DFT results

With PBE+D3(BJ), we obtain for CdI2-type MgBr2 (space group P-3m1, No. 164) (+1% equibiaxial strain in (0001)) (remark: doubtful) a signed birefringence (nε − nω) of -0.093.

With PET-OMat-S (machine-learned potential), we obtain for BaCrSb2 (space group I4/mmm, No. 139) (uniaxially strained by -0.75% along [001]) a volume of 31 Å^3/atom.

Measurements on AlRu (Pm-3m) find a volume of 13.39 Å³/atom (diffraction). With DFT-PBE, we obtain for B2 AlRu (space group Pm-3m, No. 221) a volume of 14 Å^3/atom.

With AM05, we obtain for ZrMo3Fe3Ge6 (space group Cmm2, No. 35) (remark: not the ground state; doubtful: it includes the strain energy of another functional's geometry) a ΔEf of -0.3 eV per atom.

Calculations on Bi2Te (space group P4/nmm, No. 129) with r²SCAN+D3(BJ) yield a DOS within ~0.2 eV of EF of 0.544 states/eV per atom.

Calculations on ordered InAs0.5Sb0.5 (space group R-3m, No. 166) (-1% equibiaxial strain in (10-10)) with DFT-PBE yield a DOS within ~0.2 eV of EF of 0.543 states/eV per atom, an E(ε) − E(0) of 1.201 meV/atom and a mean in-plane normal stress in the tension-positive convention of -0.684 GPa.

With DFT-PBEsol, we obtain for LiMg4As3 (space group P-6m2, No. 187) a ΔEf of -0.4 eV per atom.

Experiment gives LiCl (Fm-3m) a highest zone-centre phonon of 201 cm⁻¹ (film, far-infrared transmission). Calculations on rock-salt LiCl (space group Fm-3m, No. 225) ((111) plane strained biaxially by +3%, remaining dimensions unchanged) with DFT-PBEsol (remark: without LO-TO splitting) yield a highest optical phonon frequency at Γ of 170 cm^-1.

Calculations on Ba2C (space group R-3m, No. 166) with PBE+D3(BJ) yield an average Fermi velocity of 1.635 10⁵ m/s.

With DFT (r2SCAN), we obtain for GeSiCSn (space group Pmm2, No. 25) (under 8 GPa pressure) a maximum first-shell C–neighbour separation r_max of 1.874 Å and a relative change in volume ΔV/V0 of -6.731 %.

With DFT-PBEsol, we obtain for Pb2ZrRuO6 (space group R3m) a magnetic moment of 0.2 Bohr magnetons per atom.

With PET-OMAD-S (machine-learned potential), we obtain for TaVN2 (space group P-6) (at 4.5 GPa) a volume of 10 Å^3/atom.

Calculations on Zr3Ta2Si3 (space group P63/mcm, No. 193) with RPBE yield a ΔEf of -0.8 eV per atom.

Calculations on Y2Zr2O7 (space group Fd-3m, No. 227) (-0.8% equibiaxial strain in (001)) with DFT (r2SCAN) yield an E(ε) − E(0) of 1.854 meV/atom and a mean in-plane normal stress in the tension-positive convention of -2.883 GPa.

With DFT (LDA), we obtain for Sc2GaN3 (space group P-3m1, No. 164) (remark: without LO-TO splitting) a highest optical phonon frequency at Γ of 666 cm^-1.

With DFT-PBEsol, we obtain for ordered Sn0.5Si0.5O2 (space group P2, No. 3) a me* of 0.46 m_0.